First-principles data

optB88-vdW run on RbNa2CuO2 (space group #58) (remark: doubtful: it includes the strain energy of another functional's geometry) finished: formation energy = -1.3 eV/atom
DFT (PBEsol) run on MgHfAsP (space group #10) finished: formation energy = -0.8 eV/atom
HSE06 hybrid DFT run on ordered YOCl0.5Br0.5 (space group #99) (remark: doubtful: it relaxed to a cell whose proportions differ from the given one's by over 8%) finished: formation energy = -3.2 eV/atom
PET-OMAD-S (machine-learned potential) run on KNa2Au3SbP (space group R3m) finished: formation energy = -0.4 eV/atom
optB88-vdW run on Lu3Zn2Ga (space group #123) (remark: doubtful: it includes the strain energy of another functional's geometry) finished: formation energy = -0.4 eV/atom
DFT (PBEsol) run on K2SnHfSe4 (space group #10) finished: formation energy = -1.1 eV/atom
DFT-LDA run on CaMgIn (space group #139) finished: formation energy = -0.4 eV/atom
DFT-LDA run on FePt (space group #51) (remark: doubtful: it includes the strain energy of another functional's geometry) finished: formation energy = -0.1 eV/atom; vs experiment: FePt (P4/mmm): formation enthalpy = -45.9 kJ/mol (give or take 0.02)
HSE06 hybrid DFT run on Ta5Re (space group #123) finished: formation energy = -0.2 eV/atom
GAM run on RbSnAlF6 (space group #1) (remark: doubtful: it includes the strain energy of another functional's geometry) finished: formation energy = -2.9 eV/atom
DFT-LDA run on K2GeBr4 (space group #12) finished: formation energy = -1.5 eV/atom
DFT (PBEsol) run on BaTcN3 (space group #63) finished: formation energy = -0.5 eV/atom